1. NiAs-type ScTe, +2.4% uniaxial strain along [0001], other dimensions held: r²SCAN lowest optical phonon at the zone centre (negative if imaginary) 113.7 cm⁻¹
2. cubic Li2O in Fm-3m: LDA hole mass (harmonic mean over directions) 1.316 m_e
3. GaSb-I, -1% biaxial strain in the (110) plane: GGA-PBEsol transverse speed of sound in a polycrystal 2.348 km/s, elastic Debye temperature 255.5 K [experimental value: unstrained GaSb (F-43m): transverse speed of sound = 2.52 km/s, Debye temperature = 265 K (bulk value)]
4. body-centered cubic Mo: PW91 density of states within about 0.2 eV of the Fermi level 0.622 states/eV per atom, mean Fermi velocity 8.071 10⁵ m/s, Drude plasma energy (mean over directions) 8.908 eV, resistivity times mean free path, ρλ (mean over directions) 5.771 10⁻¹⁶ Ω m² [experimental value: plasma energy = 7.46 eV (Drude fit by eye to infrared optical constants); Mo (Im-3m): product of resistivity and mean free path = 7.7 10⁻¹⁶ Ω m² (film, 295 K, by Fuchs' model, Fuchs-Sondheimer fit of resistivity against thickness)]
5. tetragonal FeAg in P4/mmm: rSCAN density of states within about 0.4 eV of the Fermi level 0.619 states/eV per atom, spin polarisation near the Fermi level -59.99 %, largest spin moment on one atom 3.212 μB
6. trigonal In2GaN3 in P-3m1: GGA-PBEsol (remark: doubtful) hole mass (harmonic mean over directions) 0.597 m_e
7. cubic LiAu2Al in Fm-3m: LDA density of states within about 0.2 eV of the Fermi level 0.243 states/eV per atom, mean Fermi velocity 13.03 10⁵ m/s, shear modulus (Hill average) 40.02 GPa, Young's modulus (Hill average) 108.4 GPa, elastic constant C11 147.5 GPa, elastic constant C12 112.5 GPa
8. chalcopyrite GaAlAs2: SevenNet-0 (machine-learned potential) shear modulus (Hill average) 30.04 GPa, Young's modulus (Hill average) 77.69 GPa, elastic constant C11 92.03 GPa, elastic constant C12 47.56 GPa, elastic constant C13 47.85 GPa, elastic constant C33 92.09 GPa
9. fluorite-type TiH2, at 3 GPa: SCAN volume 6.9 Å³ per atom [experimental value: TiH2 (Fm-3m) at ambient pressure: volume = 7.25 Å³/atom (diffraction)]
10. fcc Al, +1% biaxial strain in the (110) plane, other dimensions held: r²SCAN electron-phonon coupling constant λ 0.400, electrons' mean free path at 300 K 25.03 nm [experimental value: unstrained Al (Fm-3m): electron–phonon coupling constant = 0.38 (by McMillan's formula, inverted McMillan formula from Tc and the Debye temperature)]
11. layered LiNbO2: GGA-PBEsol shear modulus (Hill average) 110.0 GPa, Young's modulus (Hill average) 270.2 GPa, elastic constant C11 446.0 GPa, elastic constant C12 119.6 GPa, elastic constant C13 45.23 GPa
12. rhombohedral B2PSb in R3m, +2% biaxial strain in the (0001) plane: MACE-MPA-0+D3(BJ) (machine-learned potential) (remark: without LO-TO splitting) top optical phonon 564 cm⁻¹
13. tetragonal Al3PAs2 in I-4m2, on the lattice of Al3PSb2: GGA-PBEsol mean electron mass 0.07 electron masses
14. zincblende BeO: GGA-PBEsol volume 6.8 Å³ per atom [experimental value: BeO (P63mc): volume = 6.90 Å³/atom (diffraction)]
15. cubic CsAu in Pm-3m, +1% biaxial strain in the (001) plane: rSCAN volume 39.8 Å³ per atom [experimental value: unstrained CsAu (Pm-3m): volume = 38.71 Å³/atom (diffraction)]
16. rhombohedral MoWC2 in R-3m: LDA (remark: doubtful: it includes the strain energy of another functional's geometry) energy of formation 0.13 eV per atom
17. tetragonal Ti2Fe in I4/mcm: GGA-PBEsol density 5.834 g/cm³, mean distance to the nearest neighbour 2.484 Å, lattice constant a 5.725 Å, lattice constant c 5.265 Å, mean distance from the Ti site to its 4 nearest neighbours 2.484 Å
18. rocksalt RbCl: GGA-PBEsol shear modulus (Hill average) 8.39 GPa, Young's modulus (Hill average) 21.53 GPa, elastic constant C11 38.89 GPa, elastic constant C12 5.41 GPa, elastic constant C44 5.08 GPa [experimental value: shear modulus = 7.63 GPa, Young's modulus = 21 GPa (cubic, polycrystal, 293 K), C11 = 36.09 GPa (single crystal, 304 K), C12 = 6.2 GPa (single crystal, 300 K), C44 = 4.66 GPa (single crystal, 304 K)]
19. tetragonal TiTaNb2 in P4mm: MACE-MPA-0 (machine-learned potential) shear modulus (Hill average) 12.20 GPa, Young's modulus (Hill average) 35.52 GPa, elastic constant C11 173.4 GPa, elastic constant C12 113.2 GPa, elastic constant C13 123.6 GPa, elastic constant C33 148.0 GPa
20. γ-TiAl in P4/mmm, -0.8% uniaxial strain along [110]: EAM (force field) energy relative to the unstrained cell 0.399 meV/atom, uniaxial stress, positive in tension -0.953 GPa
21. NbTaCo6 in P-6m2: r²SCAN volume 11.7 Å³ per atom
22. alpha-B in R-3m, -1% biaxial strain in the (0001) plane: optB86b-vdW calculated band gap 1.28 eV [experimental value: unstrained B (β, R-3m): band gap = 1.5 eV (300 K)]
23. delta-TiN, -2% uniaxial strain along [111]: RPBE density of states within about 0.2 eV of the Fermi level 0.439 states/eV per atom, mean Fermi velocity 6.768 10⁵ m/s, Drude plasma energy (mean over directions) 7.540 eV, Drude plasma energy (in the basal plane) 7.472 eV, Drude plasma energy (along c) 7.676 eV, resistivity times mean free path, ρλ (mean over directions) 6.133 10⁻¹⁶ Ω m² [experimental value: unstrained TiN (Fm-3m): plasma energy = 7 eV]
24. hexagonal ReB2 in P63/mmc, +1% uniaxial strain along [0001], other dimensions held: r²SCAN calculated band gap 0.00 eV